cubic N1 Tc1 (space group Pm-3m, no. 221) (1.5 GPa) was studied in LAK, where its cell volume per atom equals 11 A^3/atom.
Within WC, tetragonal ordered InAs0.25Sb0.75 (space group P-4m2, no. 115) is found to have a cell volume per atom of 33 A^3/atom.
Within DFT-PBE, MoWN2 (space group P-3m1) (-2.4% uniaxial strain along [0001]) is found to have a cell volume per atom of 10 A^3/atom.
orthorhombic In1 Mo2 Te8 Zr2 (space group Imm2, no. 44) (-0.5% biaxial strain parallel to (001)) was studied in MACE-MPA-0 (machine-learned potential), where its cell volume per atom equals 29 A^3/atom.
trigonal Ag1 F6 Mg1 Ni1 (space group P-31c, no. 163) was studied in PBE+U, where its cell volume per atom equals 12 A^3/atom.
GeSi7C8 (space group P3m1) was studied in DFT-PBE, where its cell volume per atom equals 11 A^3/atom.
TaSiC2 (space group P63mc) was studied in MACE-MPA-0 (machine-learned potential), where its cell volume per atom equals 12 A^3/atom.
Within MACE-MPA-0 (machine-learned potential), rhombohedral In2 Mn1 Ni4 Sc1 (space group R-3m, no. 166) (-0.75% biaxial strain parallel to (0001)) is found to have a cell volume per atom of 15 A^3/atom.
In the lab, Al2SiO5 (Pnnm) shows a volume of 10.69 Å³/atom (diffraction). andalusite (Al2SiO5) was studied in DFT-PBE, where its cell volume per atom equals 11 A^3/atom.
Within DFT-PBE, Mg3Zn2O5 (space group R-3m) (at 2 GPa) is found to have a cell volume per atom of 10 A^3/atom.
tetragonal Fe1 Mn1 Ti1 V1 (space group P4mm, no. 99) was studied in DFT-PBEsol, where its cell volume per atom equals 12 A^3/atom.
Ba2BiNbO6 (space group P4/mmm) was studied in MACE-MPA-0 (machine-learned potential), where its cell volume per atom equals 16 A^3/atom.
rhombohedral ordered AlP0.875As0.125 (space group R3, no. 146) was studied in MACE-MPA-0 (machine-learned potential), where its cell volume per atom equals 20 A^3/atom.
Experiment gives LiCuO (I4/mmm) a volume of 11.50 Å³/atom (diffraction). Within DFT-PBEsol, LiCuO (space group Cmcm) is found to have a cell volume per atom of 12 A^3/atom.
orthorhombic S4 Sn1 Ti1 (space group Imma, no. 74) (-1% axial strain in the [010] direction) was studied in SevenNet-l3i5 (machine-learned potential), where its cell volume per atom equals 22 A^3/atom.
CuAu-ordered Ga0.5Al0.5As was studied in DFT-PBEsol, where its cell volume per atom equals 23 A^3/atom.
In the lab, Au1 Cu3 (Pm-3m) shows a volume of 13.08 Å³/atom (diffraction). Within WC, hexagonal Au1 Cu3 (space group P-6m2, no. 187) is found to have a cell volume per atom of 13 A^3/atom.
Within BLYP, tetragonal C1 N1 Nb1 Ta1 (space group P4/mmm, no. 123) (+2.4% biaxial strain parallel to (100)) is found to have a cell volume per atom of 12 A^3/atom.
Y (space group P63/mmc) (at 6 GPa) was studied in SCAN, where its cell volume per atom equals 29 A^3/atom.
Measurements on AlN (P63mc) find a volume of 10.43 Å³/atom (diffraction). 3C-AlN was studied in DFT-PBE, where its cell volume per atom equals 11 A^3/atom.
Experimentally, Fe1 O3 Y1 (Pnma) has a volume of 11.19 Å³/atom (diffraction). cubic Fe1 O3 Y1 (space group Pm-3m, no. 221) was studied in SevenNet-0 (machine-learned potential), where its cell volume per atom equals 12 A^3/atom.
TiSi6C7 (space group R3m) (+0.75% biaxial strain in the (0001) plane) was studied in MACE-MPA-0 (machine-learned potential), where its cell volume per atom equals 11 A^3/atom.
Within GFN1-xTB (tight binding), monoclinic Ge1 Si5 (space group C2/m, no. 12) (-1% axial strain in the [010] direction) is found to have a cell volume per atom of 22 A^3/atom.
cubic B1 F4 In1 S1 (space group F-43m, no. 216) was studied in DFT-r2SCAN, where its cell volume per atom equals 13 A^3/atom.